Simulation summary

According to HSE06, BiCuSr (P6_3/mmc, No. 194) has a calculated direct band gap of 0.14 eV, a ρ of 7.14 g/cm³ and a decomposition energy ΔEd (compound minus competing phases) of -53 meV/atom. According to HSE06+D3, Br14Pb5Sr3Te (Cm, No. 8) has a calculated direct band gap of 3.09 eV and a ρ of 6.11 g/cm³. According to HSE06, AlReSi (Imm2, No. 44) has a calculated direct band gap of 1.20 eV. In the lab, BiClO2Sr (Cmcm) shows a band gap of 3.5 eV (powder). According to HSE06, BiClO2Sr (Cmcm, No. 63) has a calculated direct band gap of 4.58 eV, a ρ of 5.98 g/cm³ and a decomposition energy ΔEd (compound minus competing phases) of 7 meV/atom. At the r²SCAN level, F4O4Ti3 (Cmmm, No. 65) shows a calculated direct band gap of 2.23 eV. At the r²SCAN level, LaTiNbO6 (P21/c) shows a calculated direct band gap of 3.39 eV. At the r²SCAN+rVV10 level, BrF3SnSr (P4/nmm, No. 129) shows a calculated direct band gap of 3.51 eV. At the HSE06 level, AuSc2GeTe5 (P2/m) shows a calculated direct band gap of 0.91 eV. In experiments on YVO4 (I41/amd), the band gap is 3.8 eV and the band gap is 3.8 eV (zircon, single crystal, optical absorption and reflectance). At the HSE06 level, wakefieldite (yttrium orthovanadate) shows a calculated direct band gap of 4.49 eV and a calculated band-gap energy (incl. SOC) of 4.49 eV. In the lab, BaO (NaCl type, Fm-3m) shows a smallest direct gap of 3.98 eV (single crystal, 2 K, direct gap at X point). In the lab, BaO (rock salt, Fm-3m) shows a density of 5.992 g/cm³ (298 K, X-ray density). At the HSE06 level, barium oxide (P4/nmm, No. 129) shows a calculated direct band gap of 4.65 eV, a ρ of 6.06 g/cm³ and a decomposition energy ΔEd (compound minus competing phases) of 123 meV/atom. At the HSE06 level, LiO6SbTe (P312, No. 149) shows a calculated direct band gap of 4.28 eV. At the HSE06 level, T2-Al2C2Mg shows a calculated direct band gap of 3.84 eV.